AlFe2 in I4/mcm
functional: r2SCAN
electronic DOS in a window of about ±0.2 eV centered on the Fermi energy: 0.404 states/eV per atom
spin polarization near the Fermi level: -48.04 %
maximum spin magnetic moment on a single atom: 2.703 μ_B

Zn2In in I4/mmm
functional: PBEsol
formation energy: 0.11 eV per atom

YGaI4 in C2/m
functional: DD-RSH-CAM
calculated smallest valence-to-conduction band gap at the same k-point: 2.398 eV

IrTi in Cmmm
functional: GAM
minimum optical phonon frequency ω_min at the Γ point (imaginary modes negative): 92.90 cm^-1

Sb3Se2 in R-3m, -3.6% biaxial strain in the (0001) plane
functional: r2SCAN+SOC
remark: doubtful
strain-induced change in total energy: 15.60 meV atom⁻¹

GaAl2N3 in C222
functional: r2SCAN
K_0: 206 GPa

PbLi2GeSe2S2 in Fmm2
functional: GW (G0W0 from PBEsol)
calculated band gap: 2.45 eV

CuBa2 in I4/mmm, in the Ba2Ag lattice
functional: MACE-MPA-0 (machine-learned potential)
remark: without LO-TO splitting
highest-frequency Γ mode without LO–TO splitting: 85 cm^-1

GaCu3Sc2 in R-3m
functional: PET-OMat-S (machine-learned potential)
modulus of rigidity (Hill average): 47.85 GPa
Hill Young's modulus E_H: 123.4 GPa
C11: 170.4 GPa
C12: 59.70 GPa
C13: 62.12 GPa
C33: 168.9 GPa

In2Ru2LaB in P4/mmm
functional: HSE06
calculated band gap: 0.00 eV

CaMn2As2 in P-3m1, +3% biaxial strain in the (0001) plane, other dimensions held
functional: SevenNet-l3i5 (machine-learned potential)
remark: not the ground state
minimum optical phonon frequency ω_min at the Γ point (imaginary modes negative): 86.83 cm^-1

barium aluminum tantalate in Fm-3m
functional: PBEsol
modulus of rigidity (Hill average): 104.9 GPa
Hill Young's modulus E_H: 262.6 GPa
C11: 276.8 GPa
C12: 126.0 GPa
C44: 130.8 GPa
ω_max(Γ) of the simulation cell: 782.1 cm^-1

AlCdAgS3 in Cm
functional: PBEsol
remark: doubtful
orientationally averaged effective hole mass (harmonic average): 1.090 m_e

AlB2-type MgB2 in P6/mmm
functional: optB88-vdW
electronic DOS in a window of about ±0.4 eV centered on the Fermi energy: 0.227 states/eV per atom

MgSiSb2 in Pna21
functional: PBEsol
minimum optical phonon frequency ω_min at the Γ point (imaginary modes negative): 35.49 cm^-1

dimolybdenum boride in P-31m
functional: HISS
atomic volume: 12.7 Å³ per atom
observed: Mo2B (I4/mcm): volume 12.15 Å³/atom (diffraction)

Ca4TeSF4 in C2/m
functional: r2SCAN
calculated band gap: 2.61 eV

Al6P5As in C222
functional: DD-r2SCANH
calculated band gap: 2.36 eV

eta-Sn4Au in Ccce, [100] axis strained uniaxially by -0.8%
functional: r2SCAN
atomic volume: 25.4 Å³ per atom
observed: unstrained Sn4Au (Aea2): volume 24.84 Å³/atom (diffraction)

Zn3V in Cmcm
functional: vdW-DF-cx
remark: doubtful: it includes the strain energy of another functional's geometry
formation energy: 0.02 eV per atom

BaRh3Ge2 in P6/mmm
functional: WC
remark: doubtful: the k-mesh, or the interpolation on it, may be too coarse
electronic DOS in a window of about ±0.2 eV centered on the Fermi energy: 0.279 states/eV per atom

Pb4SrSe5 in Immm
functional: PET-MAD-S 1.6 (machine-learned potential)
remark: without LO-TO splitting
highest-frequency Γ mode without LO–TO splitting: 155 cm^-1

D019 Ir3Mo, +0.75% (0001) biaxial strain
functional: HSE06
electronic DOS in a window of about ±0.2 eV centered on the Fermi energy: 0.418 states/eV per atom
strain-induced change in total energy: 3.991 meV atom⁻¹
average in-plane normal stress (+ tensile, − compressive): 5.830 GPa

Pd5Ti3 in P4/mmm
functional: r2SCAN
unit-cell parameter a: 3.276 Å
unit-cell edge length c: 11.45 Å
ρ: 9.134 g/cc
mean distance to the closest neighbouring atom: 2.661 Å
shortest Ti nearest-neighbour distance: 2.611 Å
first-shell Ti bond distance (max.): 3.276 Å
observed: a = 3.263, c = 11.436 Å (tetragonal tP8)

ordered Mg0.5Cd0.5SiP2 in I-4, +1.2% (001) biaxial strain
functional: r2SCAN
remark: without LO-TO splitting
highest-frequency Γ mode without LO–TO splitting: 477 cm^-1

ZnNaSH in R-3m
functional: r2SCAN
minimum optical phonon frequency ω_min at the Γ point (imaginary modes negative): 62.58 cm^-1
average electronic part of the relative permittivity: 4.116
polarization-averaged long-wavelength refractive index: 2.029
Δn (n_e − n_o): -0.181

Ir2Zr2Ca in I4/mmm, +1.5% (001) biaxial strain
functional: PET-OMAD-S (machine-learned potential)
minimum optical phonon frequency ω_min at the Γ point (imaginary modes negative): 100.8 cm^-1

AlScLa2O6 in P-6m2
functional: PBEsol
formation energy: -2.96 eV per atom

CdAg2SiS4 in Pmn21
functional: r2SCAN+D4
remark: without LO-TO splitting
highest-frequency Γ mode without LO–TO splitting: 526 cm^-1

ordered AlAs0.5Sb0.5 in P3m1
functional: r2SCAN
electron effective mass: 0.13 m_e

Au4V in I4/mmm, +3% biaxial strain in (001), no Poisson relaxation
functional: MACE-MPA-0 (machine-learned potential)
strain-induced change in total energy: 22.38 meV atom⁻¹
average in-plane normal stress (+ tensile, − compressive): 6.261 GPa

ordered PbSi0.25Ge0.75 in P3m1, -1.5% (10-10) biaxial strain
functional: HSE06
atomic volume: 30.5 Å³ per atom